scheelite-type BaWO4 / PBEsol / volume per atom 16.5 Å^3/atom
Nb2Cr3Co intermetallic in R-3m, rhombohedral / MACE-MPA-0 (machine-learned potential) / volume per atom 13.7 Å^3/atom
Zn2SeS in P4/mmm, tetragonal, (1+1) SL / PBEsol / volume per atom 17.1 Å^3/atom
GeSi3 in I-42d, tetragonal / PBEsol / volume per atom 20.6 Å^3/atom
potassium scandium indium oxide K2ScInO4 in P-3m1, trigonal, (1+1) SL / HSE06 / volume per atom 14.1 Å^3/atom
AgCuCdSnSe4 in I-4, tetragonal / MACE-MPA-0 (machine-learned potential) / volume per atom 27.2 Å^3/atom
CsCl-type RuSi in Pm-3m / LDA / volume per atom 12.1 Å^3/atom
MoCoRhGa intermetallic in P4/nmm, tetragonal, (1+1) SL / PBEsol / volume per atom 13.1 Å^3/atom
Zr3In intermetallic in Pm-3n, cubic / PBEsol / volume per atom 21.6 Å^3/atom; vs experimental value: Zr3In (Pm-3m): volume 22.18 Å³/atom (diffraction)
HfTiGe2O8 in P2/c, monoclinic, (2+2) SL / CHGNet 0.3.0+D3(BJ) (machine-learned potential) / volume per atom 10.0 Å^3/atom
TaMoRhCu5 intermetallic in Amm2, orthorhombic, (1+1) SL / r2SCAN / volume per atom 13.2 Å^3/atom
calcium uranium silicide CaUSi4 in Pmma, orthorhombic, (2+2) SL / PET-OMat-S (machine-learned potential) (remark: not the ground state) / volume per atom 18.9 Å^3/atom
MoWV8 intermetallic in P4/n, tetragonal, (2+2) SL / MACE-MPA-0 (machine-learned potential) / volume per atom 13.9 Å^3/atom
2H-YCuO2 / r2SCAN / volume per atom 15.3 Å^3/atom
SiGeS4 in I-4, tetragonal, (1+1) SL / HSE06 / volume per atom 23.4 Å^3/atom
ZrNbFe in P4/mmm, 1 + 1 superlattice / PBEsol / volume per atom 16.2 Å^3/atom